First-principles data

PET-OMat-S (machine-learned potential) run on cubic BAs (space group F-43m), at 6 GPa finished: volume per atom = 13.4 Å3/atom; vs lab value: BAs (F-43m) at ambient pressure: volume = 13.63 Å³/atom (diffraction)